Simulation summary

In experiments on InNbO4 (P2/c) at ambient pressure, the highest zone-centre phonon is 817 cm⁻¹ (powder, Raman spectroscopy).
Task: estimate the DFT-PBEsol result for monoclinic InNbO4 (P = 2 GPa) (remark: without LO-TO splitting).
Answer: ω_max(Γ) 799 cm⁻¹

Task: estimate the PBEsol+D3(BJ) result for cubic Al3Ge [Pm-3m, No. 221] (remark: without LO-TO splitting).
Answer: ω_max(Γ) 309 cm⁻¹

Q: What does EAM (force field) give for CoPd5 [P-62m] (remark: without LO-TO splitting)?
A: The ω_max(Γ) is 218 cm⁻¹.

Task: estimate the DFT-r2SCAN result for NaAgGa2S2Te2 [C2] (remark: without LO-TO splitting).
Answer: ω_max(Γ) 338 cm⁻¹